Simulation summary

K2GeF6 in P63mc
functional: DFT-HSE06
calculated smallest direct gap: 8.79 eV

SrAg2Se2 in I4/mmm
functional: HSEsol
calculated smallest direct gap: 1.38 eV
crystallographic density Dx: 6.73 g/cm³
energy above the lowest-energy combination of other phases: 78 meV/atom

EuBe₃O₄ (europium beryllium oxide) in P6̄2c, hexagonal
functional: DFT-r2SCAN
calculated smallest direct gap: 0.69 eV

NaLiTe (sodium lithium telluride) in P6₃/mmc, hexagonal
functional: DFT-HSE06
calculated smallest direct gap: 2.92 eV

chalcopyrite AuInTe₂
functional: HSE06+D3
calculated smallest direct gap: 0.21 eV
crystallographic density Dx: 7.44 g/cm³
energy above the lowest-energy combination of other phases: 31 meV/atom

cubic perovskite cesium cadmium fluoride
functional: DFT-PBE
calculated smallest direct gap: 4.20 eV

InTeCl (indium telluride chloride) in P2₁/c, monoclinic
functional: DFT-HSE06
calculated smallest direct gap: 2.53 eV
bandgap calculated with spin–orbit coupling (SOC): 2.36 eV

K₂NaInAs₂ (potassium sodium indium arsenide) in Ibam, orthorhombic
functional: DFT-HSE06
calculated smallest direct gap: 1.42 eV

tetragonal indium monotelluride in I4/mcm, tetragonal
functional: DFT-HSE06
calculated smallest direct gap: 0.38 eV
measured: band gap 0.4 eV (tetragonal TlSe-type, 77 K, scanning tunnelling spectroscopy)

AgBiW₂O₈ (silver bismuth tungstate) in I4̄, tetragonal
functional: DFT-HSE06
calculated smallest direct gap: 4.13 eV
bandgap calculated with spin–orbit coupling (SOC): 3.33 eV
crystallographic density Dx: 8.22 g/cm³
energy above the lowest-energy combination of other phases: 22 meV/atom

BaAc₂O₄ (barium actinium oxide) in P6₃/mmc, hexagonal
functional: DFT-HSE06
calculated smallest direct gap: 4.50 eV
bandgap calculated with spin–orbit coupling (SOC): 4.13 eV

RbK₃S₂ (rubidium potassium sulfide) in P4̄m2, tetragonal
functional: DFT-HSE06
calculated smallest direct gap: 3.17 eV
crystallographic density Dx: 2.08 g/cm³

CrB₂O₆ in I4₁, tetragonal
functional: DFT-HSE06
calculated smallest direct gap: 4.24 eV

Rb₂NaIrF₆ (rubidium sodium iridium fluoride) in Fm3̄m, cubic
functional: DFT-HSE06
calculated smallest direct gap: 4.58 eV

TlTaBr6 in F-43m
functional: DFT-HSE06
calculated smallest direct gap: 2.62 eV

KFeBr₄ (potassium iron bromide) in I4̄2m, tetragonal
functional: r²SCAN+U+rVV10
calculated smallest direct gap: 2.02 eV

Y2NiO4 in I4/mmm
functional: DFT-r2SCAN
calculated smallest direct gap: 1.75 eV

intermetallic Ba₂CaMgSn₂ in P4̄m2, tetragonal
functional: DFT-HSE06
calculated smallest direct gap: 0.39 eV

Cs₂TlInTe₄ (cesium thallium indium telluride) in I4̄2m, tetragonal
functional: DFT-HSE06
calculated smallest direct gap: 1.84 eV

Si(CN₂)₂ (silicon dicarbodiimide) in P4̄n2, tetragonal
functional: DFT-PBE
calculated smallest direct gap: 4.45 eV

Na2SnB3 in R-3m
functional: DFT-r2SCAN
calculated smallest direct gap: 1.68 eV

MnGeO₄ in Pnc2, orthorhombic
functional: DFT-HSE06
calculated smallest direct gap: 3.08 eV

Na₂Be(CO₃)₂ in P1̄, triclinic
functional: r²SCAN+rVV10
calculated smallest direct gap: 5.46 eV

NaBe(SO4)(OH) in P21/c
functional: r²SCAN+rVV10
calculated smallest direct gap: 6.59 eV